Computed values

Calculations on WMo3O12 (space group Pm) with DFT-PBEsol yield a calculated direct gap E<sub>g</sub>,dir of 2.231 eV.
Calculations on β-GaSe (P = 1.5 GPa) with HSE06@PBE yield a calculated direct gap E<sub>g</sub>,dir of 1.653 eV. In experiments on GaSe (P63/mmc) at ambient pressure, the smallest direct gap is 1.97 eV (powder, diffuse reflectance).
Calculations on Sc<sub>5</sub>InN<sub>6</sub> (space group C2/m) with DFT-HSE06 yield a calculated direct gap E<sub>g</sub>,dir of 1.581 eV.
With DFT-PBE, we obtain for CdZnW<sub>2</sub>O<sub>8</sub> (space group P2) (-1.5% isotropic strain within the (100) plane) a calculated direct gap E<sub>g</sub>,dir of 3.073 eV.
With rVV10, we obtain for GaBP<sub>2</sub> (space group P-6m2) a calculated direct gap E<sub>g</sub>,dir of 0.344 eV.
Calculations on a 2D slab of SnSSe (uniaxially strained in-plane by +0.75%, normal to a shortest lattice vector) with HSE06@PBE yield a calculated direct gap E<sub>g</sub>,dir of 2.090 eV.
With HSE06@PBE, we obtain for orthorhombic MgSiN<sub>2</sub> (uniaxial ε_[100] = +3%, ε<sub>⊥</sub> = 0) a calculated direct gap E<sub>g</sub>,dir of 5.643 eV. In experiments on MgSiN2 (Pna21), the smallest direct gap is 6.35 eV (film, optical transmittance).
Calculations on calcite-type GaBO3 (space group R-3c) with HSE06@PBE yield a calculated direct gap E<sub>g</sub>,dir of 6.041 eV.
With GW (G₀W₀@PBE), we obtain for 2H-CuInO<sub>2</sub> (space group P6<sub>3</sub>/mmc) a calculated direct gap E<sub>g</sub>,dir of 1.935 eV.
Calculations on PbAs<sub>2</sub>O<sub>6</sub> (space group P-31m) with HSE06@PBE yield a calculated direct gap E<sub>g</sub>,dir of 3.833 eV.
Calculations on Cd<sub>3</sub>ZnS<sub>3</sub>Se (space group P3m1) with HSE06@PBE yield a calculated direct gap E<sub>g</sub>,dir of 1.972 eV.
Calculations on Ge<sub>4</sub>S<sub>2</sub>SeTe (space group Pm) (+2% biaxial strain in (001), no Poisson relaxation) with DFT-r2SCAN yield a calculated direct gap E<sub>g</sub>,dir of 0.986 eV.
Calculations on ordered Ga<sub>0.5</sub>Al<sub>0.5</sub>N (space group P4/mmm) (+1.6% biaxial strain in (001), no Poisson relaxation) with revPBE yield a calculated direct gap E<sub>g</sub>,dir of 1.948 eV.
With DFT-PBE, we obtain for PbSnO3 (space group P4mm) a calculated direct gap E<sub>g</sub>,dir of 2.237 eV. Experiment gives PbSnO3 (Fd-3m) a band gap of 2.8 eV (powder, UV-vis diffuse reflectance).
With DFT-HSE06, we obtain for HgZn<sub>2</sub>S<sub>2</sub>Se (space group P3m1) a calculated direct gap E<sub>g</sub>,dir of 1.671 eV.
Calculations on a sheet of W2MoS6 (+4.8% uniaxial strain along a shortest lattice vector, other dimensions held) with PBE+rVV10L yield a calculated direct gap E<sub>g</sub>,dir of 1.563 eV.
Calculations on GaAl3As4 (space group Amm2) with DFT-PBEsol yield a calculated direct gap E<sub>g</sub>,dir of 1.062 eV. Experiment gives Ga0.25Al0.75As (alloy, F-43m) a smallest direct gap of 2.42 eV (300 K, Schottky barrier photoresponse).
With HSE06@PBE, we obtain for Zn2AsBr (space group P2) (+1.6% biaxial strain in the (001) plane, other dimensions held) a calculated direct gap E<sub>g</sub>,dir of 1.175 eV.
With PBE0+D3(BJ), we obtain for Sc<sub>2</sub>GeHfO<sub>6</sub> (space group R-3) (P = 3 GPa) a calculated direct gap E<sub>g</sub>,dir of 4.745 eV.
With HSE06@PBE, we obtain for ordered W<sub>0.5</sub>Mo<sub>0.5</sub>O<sub>3</sub> (space group Pc) ([001], [010] shear strain component = +1.2%) a calculated direct gap E<sub>g</sub>,dir of 3.451 eV.
With GLLB-SC, we obtain for ordered ZnS<sub>0.5</sub>Se<sub>0.5</sub> (space group P6<sub>3</sub>mc) (+2% isotropic strain within the (0001) plane) a calculated direct gap E<sub>g</sub>,dir of 2.408 eV.
Calculations on GeBi<sub>2</sub>Te<sub>4</sub> (space group R-3m) (-3% isotropic strain within the (0001) plane) with DFT-HSE06 yield a calculated direct gap E<sub>g</sub>,dir of 1.109 eV. Experiment gives unstrained GeBi2Te4 (R-3m) a band gap of 0.18 eV.
Calculations on orthorhombic InS with mBJ yield a calculated direct gap E<sub>g</sub>,dir of 2.359 eV. When InS (Pnnm) is measured, the smallest direct gap is 2.58 eV (orthorhombic, single crystal, 10 K, optical absorption).
With revPBE, we obtain for CSiO4 (space group F-43m) a calculated direct gap E<sub>g</sub>,dir of 6.344 eV.